First-principles data

MS2 run on alpha-MnS (Fm-3m) finished: E_f = -0.8 eV per atom [measured: formation enthalpy -213.4 kJ/mol (298 K, Mills's evaluation of mainly calorimetric measurements)]
OFR2 run on Na5Al3F14 (sodium aluminum fluoride) (P4/mnc) finished: cell length a = 6.945 Å, cell parameter along the c axis = 10.358 Å [measured: a = 7, c = 10.39 Å (chiolite, powder, 298 K, X-ray diffraction)]
optB86b-vdW run on AlB2-type ScB2 (P6/mmm) finished: cell volume per atom = 10 Å3/atom [measured: volume 10.08 Å³/atom (diffraction)]
r2SCAN run on D024 TiNi3 finished: cell volume per atom = 11 Å3/atom [measured: volume 11.67 Å³/atom (diffraction)]